Simulation summary

Si2GeC (Cm), (010) surface, 8.6 Å film
functional: PBEsol
surface energy: 0.77 J/m²

monoclinic Sn3Ge3N8 (C2), antimony substituting for germanium (site 1 of 2), 1 in 6
functional: r2SCAN
calculated gap between filled and empty levels: 0.000 eV

orthorhombic AlGa2AsSb2 (Imm2), (100) slab, 4.3 Å film
functional: SCAN
remark: doubtful: it includes the strain energy of another functional's geometry
surface energy: 0.54 J/m²

α-PbF2 (Pnma), (010) surface, 3.9 Å film
functional: PBEsol
surface energy: 0.20 J/m²

orthorhombic SnSiO4 (Cmmm)
functional: MACE-MPA-0 (machine-learned potential)
volume: 10.2 Å³ per atom

rhombohedral Ge3Si3N8 (R3), boron substituting for silicon, 1 in 6
functional: LDA
remark: doubtful
net spin moment of the cell: 0.000 μB
largest spin moment on one atom: 0.000 μB

YSc2GaN4 (R3m), neutral Y vacancy, 32-atom cell, from the pure elements
functional: PBEsol
remark: doubtful: it includes the strain energy of another functional's geometry
formation energy: 8.20 eV

SnGeCSi9 (Cm)
functional: PET-OMAD-S (machine-learned potential)
formation energy: 0.19 eV per atom

orthorhombic Ge2SiC (Pmn21)
functional: PBEsol
lattice constant a: 3.093 Å
lattice constant b: 8.086 Å
lattice constant c: 4.802 Å
density: 5.125 g/cm³
mean distance to the nearest neighbour: 2.067 Å
shortest distance between two atoms: 1.865 Å

tetragonal Al2AsP (P-4m2)
functional: r2SCAN
calculated band gap: 1.58 eV

orthorhombic Mo2WNbS8 (Pmm2), neutral sulfur-site vacancy (next to 2 Mo and 1 Nb), 24-atom cell, from the pure elements
functional: revTPSS
remark: doubtful: it includes the strain energy of another functional's geometry
formation energy: 2.78 eV

rhombohedral AlSc3N4 (R-3m)
functional: AM05
calculated gap between filled and empty levels: 0.128 eV

Rb2GeS3 (C2/m), N substituting for S (6-fold site), 5.56% N
functional: HSE06@PBE
remark: doubtful
calculated widest gap near the Fermi level: 2.314 eV

zinc-blende GaSb (F-43m), (110) surface, 8.8 Å film
functional: PBE
calculated band gap: 0.52 eV
lab value: bulk GaSb (sphalerite, F-43m): band gap = 0.72 eV

germanane (germanium monohydride) (P-3m1), two-dimensional crystal, 1 layer
functional: LDA
ionization energy: 5.00 eV

monoclinic Ni2PtIrSi4 (Pm), silver substituting for nickel (site 2 of 2), 1 in 8
functional: PBEsol
lattice constant a: 5.313 Å
lattice constant b: 3.494 Å
lattice constant c: 5.823 Å
mean distance from the doped site to its 10 nearest neighbours: 2.660 Å
change in volume per atom: 1.909 %

magnesium oxide
functional: PBEsol
volume: 9.4 Å³ per atom
lab value: volume = 9.34 Å³/atom (296 K, diffraction)

fluorite-type barium chloride, (111) slab, 4.3 Å film
functional: r2SCAN
calculated smallest direct gap: 6.013 eV

hexagonal WTaTe4 (P-6m2), under -3% of biaxial strain in the (0001) plane
functional: r2SCAN
remark: doubtful
density of states within about 0.4 eV of the Fermi level: 0.471 states/eV per atom

hexagonal tungsten sulfoselenide (P-6m2), phosphorus substituting for sulfur (site 2 of 2), 1 in 12
functional: PBE+D3(BJ)
substitution energy: 1.77 eV

orthorhombic Mo2Nb (Fmmm)
functional: revTPSS
density of states within about 0.4 eV of the Fermi level: 0.557 states/eV per atom

MnP2SnS6 (C2), sheet, 1 layer
functional: rev-vdW-DF2
cleavage energy: 0.26 J/m²

titanium nitride, (110) slab, 4.5 Å film
functional: PBE
density of states within about 0.2 eV of the Fermi level: 0.568 states/eV per atom

monoclinic TiSi2O6 (C2)
functional: r2SCAN
remark: doubtful: it includes the strain energy of another functional's geometry
energy of mixing from SiO2 and TiO2 in the P3221 structure: 8.552 meV/atom

SnGe2O6 (C2/c)
functional: SevenNet-l3i5 (machine-learned potential)
volume: 13.9 Å³ per atom

germanium, neutral interstitial copper atom, 32-atom cell, from the pure elements
functional: BLYP
remark: doubtful: it includes the strain energy of another functional's geometry
formation energy: 2.67 eV

cubic TiNaRbF6 (F-43m), (110) slab, 12.0 Å film
functional: HSE06
calculated smallest direct gap: 6.455 eV

trigonal ZnMg2O3 (P-3m1), (10-10) slab, 10.4 Å film
functional: PW91
remark: doubtful: it includes the strain energy of another functional's geometry
surface energy: 2.49 J/m²

trigonal LuYO3 (P3m1), (11-20) slab, 5.5 Å film
functional: MACE-MPA-0 (machine-learned potential)
surface energy: 1.46 J/m²

1T-tin diselenide (P-3m1), two-dimensional crystal, 3 layers
functional: PBE+D3(BJ)
electron affinity: 5.26 eV
lab value: SnSe2 (P-3m1): electron affinity = 5.18 eV (n-type)

SnSi2Ge3 (I-4m2), (100) surface, 8.1 Å film, hydrogen-capped
functional: HSE06@PBE
calculated band gap: 1.47 eV

trigonal Nb2S3Se (P3m1), bromine substituting for selenium, 1 in 4
functional: PET-OMAD-S (machine-learned potential)
remark: doubtful: it includes the strain energy of another functional's geometry
substitution energy: -0.53 eV